First-principles data

Crystal	Symmetry	System	Theory	Remark	Result	measured
HfZr2NbO8	#115	-	DFT-LDA	doubtful: the average over energy may be far from the value at the Fermi level itself, and can even change the other way	density of states within about 0.4 eV of the Fermi level 0.257 states/eV per atom	-
MgCu3Cd2O6	P4mm	at 3 GPa	rev-vdW-DF2	-	density of states within about 0.4 eV of the Fermi level 0.301 states/eV per atom	-
AuAg9InGe	#6	-	vdW-DF-cx	-	density of states within about 0.4 eV of the Fermi level 0.292 states/eV per atom	-
TiCrAlC	#156	-	r2SCAN meta-GGA	-	density of states within about 0.4 eV of the Fermi level 0.594 states/eV per atom	-
EuZnAlP2	#11	-	DFT (PBE)	doubtful	density of states within about 0.4 eV of the Fermi level 0.498 states/eV per atom; spin polarisation near the Fermi level 46.85 %	-
Mn9InGa2	#189	-	DFT (PBEsol)	doubtful	density of states within about 0.4 eV of the Fermi level 1.124 states/eV per atom; spin polarisation near the Fermi level -13.17 %; largest spin moment on one atom 0.974 μB	-
HfZrTi2Si8	#8	P = 8 GPa	r2SCAN meta-GGA	-	density of states within about 0.4 eV of the Fermi level 0.231 states/eV per atom	-
Ti2TaRh6Pt3	#25	lattice fixed to that of Ti2TaCo6Pt3	r2SCAN meta-GGA	-	density of states within about 0.4 eV of the Fermi level 0.454 states/eV per atom	-
LaYB6C6	#160	+2% (0001) biaxial strain, out-of-plane dimension fixed	DFT (PBEsol)	-	density of states within about 0.4 eV of the Fermi level 0.200 states/eV per atom; energy relative to the unstrained cell 7.213 meV/atom; mean in-plane stress, positive in tension 5.932 GPa	-
MgPdTe4	#14	+0.5% (010) biaxial strain	DFT (PBEsol)	-	density of states within about 0.4 eV of the Fermi level 0.461 states/eV per atom; energy relative to the unstrained cell 0.307 meV/atom; mean in-plane stress, positive in tension 0.371 GPa	-
Nb6CN2	P312	-	DFT-LDA	-	density of states within about 0.4 eV of the Fermi level 0.370 states/eV per atom	-
Mn2FeTe3	#155	-1.5% (0001) biaxial strain	DFT (PBEsol)	-	density of states within about 0.4 eV of the Fermi level 1.025 states/eV per atom; spin polarisation near the Fermi level -40.83 %; largest spin moment on one atom 3.581 μB	-
TaW3S7Se	#156	under +4.5% shear between [1-100] and [0001]	PBE+D3(BJ)	-	density of states within about 0.4 eV of the Fermi level 0.176 states/eV per atom; energy relative to the unstrained cell 1.869 meV/atom; shear stress 0.661 GPa	-
hematite (iron sesquioxide)	-	FM	DFT-LDA	-	density of states within about 0.4 eV of the Fermi level 1.265 states/eV per atom; spin polarisation near the Fermi level -27.01 %; largest spin moment on one atom 2.870 μB	Fe2O3 (hematite, R-3c): ordered moment 4.9 μB (for Fe, bulk)
HfTa4NbC6	#156	uniaxial strain ε = -2.4% along [11-20]	DFT (PBEsol)	-	density of states within about 0.4 eV of the Fermi level 0.296 states/eV per atom; energy relative to the unstrained cell 10.72 meV/atom; uniaxial stress, positive in tension -12.75 GPa	-
MnBi	P63/mmc	spins alternating (10-10) planes	DFT (PBE)	-	density of states within about 0.4 eV of the Fermi level 0.785 states/eV per atom; largest spin moment on one atom 3.320 μB; energy relative to the ferromagnetic start 151.1 meV per Mn atom	MnBi (P63/mmc): ordered moment 3.5 μB (single crystal, for Mn, 300 K, single-crystal neutron diffraction)
Mo3ReS8	#44	under uniaxial strain of +2.4% in the [100] direction, other dimensions fixed	PBE+D3(BJ)	doubtful	density of states within about 0.4 eV of the Fermi level 0.266 states/eV per atom	-
α-molybdenum digermanide	-	uniaxial strain ε = +1.2% along [100]	r2SCAN meta-GGA	-	density of states within about 0.4 eV of the Fermi level 0.127 states/eV per atom	-
NiCo2Te4	#227	-	DFT (PBEsol)	-	density of states within about 0.4 eV of the Fermi level 0.425 states/eV per atom; shear modulus (Hill average) 41.67 GPa; Young's modulus (Hill average) 110.1 GPa; elastic constant C11 165.9 GPa; elastic constant C12 70.46 GPa; elastic constant C44 38.07 GPa	-
iron monoantimonide	#194	FM	DFT-LDA	-	density of states within about 0.4 eV of the Fermi level 1.021 states/eV per atom; spin polarisation near the Fermi level -40.44 %; largest spin moment on one atom 1.367 μB	-
NbW3Se8	#44	-	PBE+D3(BJ)	doubtful	density of states within about 0.4 eV of the Fermi level 0.266 states/eV per atom	-
HfZrNb2O8	#115	-1.5% (001) biaxial strain	DFT (PBE)	doubtful	density of states within about 0.4 eV of the Fermi level 0.529 states/eV per atom	-
Sn4Se5Te3	Pm	on the lattice of W4Se5Te3	rev-vdW-DF2	-	density of states within about 0.4 eV of the Fermi level 0.402 states/eV per atom	-
YBa2Cu3O7	Pmmm	+2% uniaxial strain along [100]	DFT (PBEsol)	doubtful	density of states within about 0.4 eV of the Fermi level 0.388 states/eV per atom; energy relative to the unstrained cell 1.858 meV/atom	-
Ga6InN7	#166	lattice fixed to that of Sc6InN7	DFT (PBEsol)	doubtful	density of states within about 0.4 eV of the Fermi level 0.093 states/eV per atom	-
TiTaNbN3	#25	-	PW91	-	density of states within about 0.4 eV of the Fermi level 0.432 states/eV per atom	-
TaC	P63mc	-	RPBE	-	density of states within about 0.4 eV of the Fermi level 0.379 states/eV per atom	-
Ta5NbC6	#65	-	DFT (PBE)	-	density of states within about 0.4 eV of the Fermi level 0.310 states/eV per atom	-
ZrCoAs	#129	-	DFT (PBE)	-	density of states within about 0.4 eV of the Fermi level 0.804 states/eV per atom; energy relative to the F-43m order 616.9 meV/atom	-
CoWP	#62	-	LAK	-	density of states within about 0.4 eV of the Fermi level 0.528 states/eV per atom	-
WMo2VSe8	#187	-	DFT-LDA	-	density of states within about 0.4 eV of the Fermi level 0.212 states/eV per atom; spin polarisation near the Fermi level -8.68 %; largest spin moment on one atom 0.503 μB	-
Hf3V2Se8Te2	#156	uniaxial strain ε = -0.75% along [1-100]	DFT-LDA	-	density of states within about 0.4 eV of the Fermi level 0.496 states/eV per atom; spin polarisation near the Fermi level 53.27 %; largest spin moment on one atom 1.395 μB	-